DFT results

1. Ta2HfAl9 (Fmmm): DFT-PBEsol intrinsic resistivity at 300 K 21 μΩ-cm
2. ClH2HgN (No. 51), -0.5% [010] uniaxial strain: HSE06+D3 lowest ω_opt(Γ) (< 0 if imaginary) 39.29 cm^-1
3. C6Mn2N6Ru (No. 162): DFT-HSE06 (remark: not the ground state; without LO-TO splitting) highest phonon wavenumber at q = 0 (without LO–TO splitting) 2206 cm^-1
4. Al2In3P2Sb3 (No. 160): DFT (LDA) volume per atom 28 Å^3/atom
5. marcasite FeS2, at 4 gigapascals: DFT-PBEsol GH 145.6 GPa, Young's modulus E in the Hill approximation 348.8 GPa, Voigt-Reuss-Hill Poisson ratio ν_VRH 0.198, vL (polycrystal) 8.609 km s⁻¹, polycrystalline shear wave velocity 5.284 km s⁻¹; vs measured: FeS2 (Pa-3) at ambient pressure: longitudinal speed of sound = 7.865 km/s (295 K, Voigt-Reuss-Hill average of measured elastic constants); FeS2 (pyrite, Pa-3) at ambient pressure: shear modulus = 125.8 GPa (isotropic mean value for mineral), Young's modulus = 286.8 GPa (298 K, average value), Poisson's ratio = 0.15, transverse speed of sound = 5.18 km/s
6. AgIn2NiPd (No. 156): LAK volume per atom 20 Å^3/atom
7. Fe2MnPt3 (No. 10): DFT-PBEsol (remark: not the ground state; without LO-TO splitting) highest phonon wavenumber at q = 0 (without LO–TO splitting) 252 cm^-1
8. HSbSr2 (No. 129): DFT-PBEsol ΘD (elastic) 272.8 K
9. La4Se3Sn (No. 139), +1.6% [100] uniaxial strain: SG4 density of states within about 0.2 eV of the Fermi energy 0.444 states/eV per atom, energy relative to the unstrained structure 3.547 meV atom⁻¹, uniaxial tensile stress (negative in compression) 2.422 GPa
10. Al3IrMo3Ru (No. 156): PET-OMAD-S (machine-learned potential) lowest ω_opt(Γ) (< 0 if imaginary) 101.0 cm^-1
11. Cd3GeN (No. 221), same cell size and shape as Mg3GeN: DFT-r2SCAN (remark: without LO-TO splitting) highest phonon wavenumber at q = 0 (without LO–TO splitting) 613 cm^-1
12. N2STi2 (No. 139), same cell size and shape as Hf2N2S: DFT-r2SCAN theoretical energy gap 0.4 eV
13. CdMg2SeTe3Zn (No. 25): vdW-DF3-opt1 volume per atom 31 Å^3/atom
14. Na3PS4 (No. 31), same cell size and shape as Ag3PS4: DFT-r2SCAN lowest ω_opt(Γ) (< 0 if imaginary) 51.16 cm^-1
15. Ca2O4Si (No. 11): DFT-PBEsol bulk modulus B 106 GPa; vs measured: Ca2O4Si (P21/c): bulk modulus = 103 GPa (powder)
16. BaSe4W (No. 141), (001) in-plane biaxial strain of +2%, no out-of-plane cell relaxation: PET-OMat-S+D3(BJ) (machine-learned potential) energy relative to the unstrained structure 4.508 meV atom⁻¹, mean in-plane stress σ∥ (positive = tensile) 0.935 GPa